Ta in Im-3m, W substituting for Ta, 1 in 32 by MACE-MPA-0 (machine-learned potential) -> substitution energy -0.18 eV
Mn3Pt in P63/mmc by LDA -> total DOS at the Fermi energy 0.484 states/eV per atom
cubic calcium stannate by HSE06@PBE -> calculated largest energy gap near the Fermi level 3.091 eV, calculated occupied-unoccupied gap 3.091 eV [experimental value: CaSnO3 (Pnma): band gap 4.4 eV (powder, diffuse reflectance)]
tetragonal ordered Hf$_{0.75}$Zr$_{0.25}$N in P4/mmm, #123 by PBEsol -> density of states within about 0.4 eV of the Fermi energy 0.312 states/eV per atom
tetragonal Na$_2$MnCoAs$_2$ in P$\bar{4}$m2, #115, neutral vacancy on the cobalt sublattice (V$_{Co}$), 24-atom cell, from the pure elements by PET-OMat-S (machine-learned potential) -> defect formation enthalpy ΔH$_f$ 0.75 eV
tetragonal LaSbTe(100) surface in P4/nmm, #129, 6.6 Å film by PBEsol (remark: doubtful: it includes the strain energy of another functional's geometry) -> surface energy σ 0.98 J/m^2
B2Al3P4As in R3m, Ge substituting for P (site 2 of 4), 1 in 16 by r2SCAN -> cell length a 3.626 Å, c lattice constant 46.02 Å, doped-site bond distance d$_{avg}$, averaged over the 4 nearest neighbours 2.281 Å, volume change per atom 0.172 %
trigonal InAl$_2$P$_2$As(11$\bar{2}$0) surface in P3m1, #156, 4.0 Å film by PBEsol -> surface energy σ 0.66 J/m^2
orthorhombic titanium orthosilicate (TiSiO$_4$) in Cmmm, #65, (010) face, 12.7 Å film by LDA -> E$_{vac}$ − E$_{VBM}$ 8.12 eV
monoclinic ordered KCl$_{0.6}$Br$_{0.4}$(100) surface in C2/m, #12, 13.3 Å film by PBE -> surface energy σ 0.29 J/m^2
cubic Mg$_3$NH$_3$ in Pm$\bar{3}$m, #221, neutral vacancy on the hydrogen sublattice (V$_{H}$), 56-atom cell by r2SCAN+D3(BJ) (remark: doubtful) -> M$_{tot}$ per cell 1 μB
tetragonal Si$_3$CGe$_2$ in I$\bar{4}$m2, #119, neutral vacancy on the carbon sublattice (V$_{C}$), 30-atom cell by PBEsol -> density of states within about 0.4 eV of the Fermi energy 0.205 states/eV per atom
tetragonal diindium pentatelluride (In$_2$Te$_5$) in I4/m, #87, (100) face, 8.0 Å film by PBEsol -> surface energy σ 0.24 J/m^2
rutile MnF2 in P42/mnm, Ga substituting for Mn, 1 in 8 by PBEsol -> M$_{tot}$ per cell 4.031 μB, highest spin magnetic moment among all atomic sites 4.113 μB
rhombohedral SnCdTe$_2$ in R$\bar{3}$m, #166 by PBEsol (remark: doubtful) -> density of states within about 0.4 eV of the Fermi energy 0.254 states/eV per atom
orthorhombic Ag$_5$CdSn$_2$ in Pmm2, #25, magnesium at the cadmium position (Mg$_{Cd}$), 1 in 4 by BLYP -> density of states within about 0.4 eV of the Fermi energy 0.261 states/eV per atom
Hf3ZrS8 in C2/m, sheet, 2 layers by vdW-DF-cx -> calculated lowest direct bandgap 1.002 eV
palladium (Pd), (001) face, 5.9 Å film by PBE -> electron work function 5.11 eV [experimental value: Pd (Fm-3m): work function 5.1 eV]
monoclinic ordered Ta$_{0.75}$Nb$_{0.25}$N in C2, #5 by SevenNet-0 (machine-learned potential) -> ΔH$_f$ -0.99 eV per atom
trigonal ordered In$_{0.25}$Ga$_{0.75}$Se$_{0.25}$S$_{0.75}$ in P3m1, #156 by r2SCANh+D4 -> calculated band-gap energy 2.16 eV
copper (Cu) by LDA (VWN) (remark: doubtful: the k-mesh, or the interpolation on it, may be too coarse) -> density of states within about 0.4 eV of the Fermi energy 0.294 states/eV per atom
trigonal GaAl$_2$P$_3$(11$\bar{2}$0) surface in P3m1, #156, 9.7 Å film by HSE06@PBE -> calculated band-gap energy 1.67 eV
cubic KCd$_{13}$ in Fm$\bar{3}$c, #226, magnesium at the cadmium position (Mg$_{Cd}$) (12-fold site), 1 in 26 by revPBE (remark: doubtful: the k-mesh, or the interpolation on it, may be too coarse) -> density of states within about 0.4 eV of the Fermi energy 0.229 states/eV per atom
trigonal tellurium(0001) surface in P3$_1$21, #152, 4.0 Å film by PBE+D3(BJ) -> surface energy σ 0.73 J/m^2